## hexagonal MoReS2Se2 [P-6m2, #187], +3.6% (0001) biaxial strain, out-of-plane dimension fixed
optB88-vdW results
density of states within about 0.2 eV of the Fermi level: 0.639 states/eV per atom

## CrN [P63/mmc], on the lattice of MoN
vdW-DF-cx results
density of states within about 0.2 eV of the Fermi level: 0.985 states/eV per atom
mean Fermi velocity: 2.906 10⁵ m/s
spin polarisation near the Fermi level: 7.39 %
largest spin moment on one atom: 0.303 μB
experimental value: unstrained CrN (orthorhombic antiferromagnetic, Pnma): ordered moment 2.36 μB (for Cr, neutron diffraction)

## tetragonal Au4V [I4/m, #87], +2.4% equibiaxial strain in (110)
LDA results
density of states within about 0.2 eV of the Fermi level: 0.964 states/eV per atom
spin polarisation near the Fermi level: 72.98 %
largest spin moment on one atom: 1.805 μB
energy relative to the unstrained cell: 10.39 meV/atom
mean in-plane stress, positive in tension: 3.999 GPa
experimental value: unstrained Au4V (I4/m): ordered moment 1 μB (for V, pulsed-field magnetization)

## orthorhombic CdCuO4Sn2 [Imm2, #44]
PBE results
remark: doubtful
density of states within about 0.2 eV of the Fermi level: 0.269 states/eV per atom
largest spin moment on one atom: 0.397 μB

## ZrTi4N5 [Immm], +2% biaxial strain in the (001) plane, other dimensions held
PBE results
density of states within about 0.2 eV of the Fermi level: 0.460 states/eV per atom
energy relative to the unstrained cell: 15.01 meV/atom
mean in-plane stress, positive in tension: 11.57 GPa

## orthorhombic NbSi6V2 [C222, #21], P = 6 GPa
TPSS results
density of states within about 0.2 eV of the Fermi level: 0.472 states/eV per atom

## L13 CuPt3
PBEsol results
density of states within about 0.2 eV of the Fermi level: 0.820 states/eV per atom

## GeSb2Te4 [R-3m]
r2SCAN results
remark: doubtful
density of states within about 0.2 eV of the Fermi level: 0.306 states/eV per atom